Crystal & Space group & System & experiment & Functional & Remark & Result \\
\hline
α-trigermanium tetranitride & - & - & Ge3N4 (Fd-3m): refractive index = 2.4 (Brillouin scattering combined with laser ultrasonics) & r²SCAN & - & refractive index for light polarized perpendicular to the c axis 2.190; refractive index n_c (E ∥ c) 2.179 \\
SrCuAlSe3 & P21/m & - & - & r²SCAN & - & static dielectric constant κ 16 \\
Cu2MgMnS4 & I-42m & at 300 K & - & r²SCAN & metallic, and in good metals electrons carry most of the heat; the lattice part leaves out scattering by electrons, so may be too high & intragranular κ_lat along the a axis (grain size 100 nm) 4.6 W/(m K); single-grain lattice thermal conductivity κ_l (b axis, 100 nm grain) 4.6 W/(m K); κ_L ∥ c (within one 100 nm grain) 3.6 W/(m K) \\
SmMoO4F & P21/c & at 300 K & - & r²SCAN & - & lattice thermal conductivity κ_L 2.1 W/(m K); phonon thermal conductivity of the isotopically pure crystal 2.1 W/(m K); κ_L at 100 nm grain size 1.6 W/(m K); lattice heat diffusivity 0.95 mm²/s; volumetric heat capacity at constant volume 2.17 MJ/(m³ K); C_v-weighted anharmonic phonon linewidth as % of frequency 3.4 \\
CoHC5O4 & No. 12 & - & - & r²SCAN & has imaginary modes & phonon ω_min (imaginary modes negative) -117 cm⁻¹; phonon cut-off frequency ν_max 3219 cm⁻¹ \\
SbTe & No. 164 & - & - & r2SCAN + SOC & The undoped crystal's own electrons and holes change the coefficient by 10 μV/K or more up to 10¹⁹ per cm³ at 300 K, up to 10²⁰ at 600 K and up to 10²⁰ at 900 K, and the second set's often at heavier doping and lower temperature too. Those values hang on the overlap, and on giving electrons and holes the same relaxation time. r2SCAN can close a real gap. HSE06 gives these bands no gap & intrinsic electrical conductivity in the a direction divided by the relaxation time at 300 K 7.8 ×10¹⁸ per Ω m s; intrinsic electrical conductivity in the a direction divided by the relaxation time at 600 K 9.7 ×10¹⁸ per Ω m s; intrinsic electrical conductivity in the a direction divided by the relaxation time at 900 K 13 ×10¹⁸ per Ω m s \\
tungstia & No. 63 & n-type carriers & - & HSE06 + SOC & - & S (600 K, doping 1e+18 cm⁻³) -584 uV/K; S (600 K, doping 1e+19 cm⁻³) -391 uV/K; S (600 K, doping 1e+20 cm⁻³) -224 uV/K; S (600 K, doping 1e+21 cm⁻³) -79 uV/K \\
OsPS & No. 14 & - & - & r2SCAN + SOC & The undoped crystal's own electrons and holes change the coefficient by 10 μV/K or more up to 10¹⁹ per cm³ at 900 K, and the second set's often at heavier doping and lower temperature too. Those values hang on the gap, and on giving electrons and holes the same relaxation time. r2SCAN usually makes a gap too narrow. HSE06 gives these bands a gap of 1.56 eV & intrinsic carrier conc. (T = 600 K) 2e+16 per cm³; intrinsic carrier conc. (T = 900 K) 1.1e+18 per cm³ \\
carlfriesite (CaO8Te3) & - & - & - & r²SCAN & - & Ca root mean square displacement (1D RMSD) at 298 K 0.084 Å; Te root mean square displacement (1D RMSD) at 298 K 0.071 Å; O root mean square displacement (1D RMSD) at 298 K 0.089 Å \\
Bi2CaSr2 & No. 164 & - & - & r2SCAN + SOC & The undoped crystal's own electrons and holes change the coefficient by 10 μV/K or more up to 10¹⁸ per cm³ at 600 K and up to 10¹⁹ at 900 K, and the second set's often at heavier doping and lower temperature too. Those values hang on the gap, and on giving electrons and holes the same relaxation time. r2SCAN usually makes a gap too narrow. HSE06 gives these bands a gap of 0.32 eV & intrinsic electrical conductivity in the a direction divided by the relaxation time at 300 K 0.00027 ×10¹⁸ per Ω m s; intrinsic electrical conductivity in the a direction divided by the relaxation time at 600 K 0.039 ×10¹⁸ per Ω m s; intrinsic electrical conductivity in the a direction divided by the relaxation time at 900 K 0.28 ×10¹⁸ per Ω m s; ratio of c-axis electrical conductivity to relaxation time at 300 K without doping 0.00056 ×10¹⁸ per Ω m s; ratio of c-axis electrical conductivity to relaxation time at 600 K without doping 0.081 ×10¹⁸ per Ω m s; ratio of c-axis electrical conductivity to relaxation time at 900 K without doping 0.60 ×10¹⁸ per Ω m s \\
HfNPZn & No. 166 & n-type carriers & - & HSE06 + SOC & - & S (600 K, doping 1e+18 cm⁻³) -639 uV/K; S (600 K, doping 1e+19 cm⁻³) -446 uV/K; S (600 K, doping 1e+20 cm⁻³) -250 uV/K; S (600 K, doping 1e+21 cm⁻³) -73 uV/K \\
diopside (calcium magnesium disilicate) & No. 15 & hole carriers & - & HSE06 + SOC & - & S (300 K, doping 1e+18 cm⁻³) 706 uV/K; S (300 K, doping 1e+19 cm⁻³) 508 uV/K; S (300 K, doping 1e+20 cm⁻³) 312 uV/K; S (300 K, doping 1e+21 cm⁻³) 134 uV/K \\
1T-platinum(IV) selenide & - & hole carriers & - & HSE06 + SOC & - & S (300 K, doping 1e+18 cm⁻³) -90 uV/K; S (300 K, doping 1e+19 cm⁻³) -12 uV/K; S (300 K, doping 1e+20 cm⁻³) 73 uV/K \\
AgBi2CuO2Se2 & No. 115 & - & - & r2SCAN + SOC & The undoped crystal's own electrons and holes change the coefficient by 10 μV/K or more up to 10¹⁹ per cm³ at 600 K and up to 10²⁰ at 900 K, and the second set's often at heavier doping and lower temperature too. Those values, of which some even have their sign reversed, hang on the gap, and on giving electrons and holes the same relaxation time. r2SCAN usually makes a gap too narrow. HSE06 gives these bands a gap of 0.83 eV & Seebeck coefficient S of the undoped material at 300 K -273 uV/K; Seebeck coefficient S of the undoped material at 600 K -174 uV/K; Seebeck coefficient S of the undoped material at 900 K -145 uV/K \\
F6SrV2 & No. 162 & - & - & HSE & - & electronic dielectric constant 2.18; refractive index 1.48; birefringence Δn 0.039; optical reflectivity at photon energies below E_g 0.037; electronic contribution to the polarizability 9.00 Å³ per formula unit \\
InSe3Si & No. 162 & at 300 K & - & r2SCAN+rVV10 & - & intragranular κ_lat along the a axis (grain size 100 nm) 2.7 W/(m K); single-grain lattice thermal conductivity κ_l (b axis, 100 nm grain) 2.7 W/(m K); κ_L ∥ c (within one 100 nm grain) 0.69 W/(m K) \\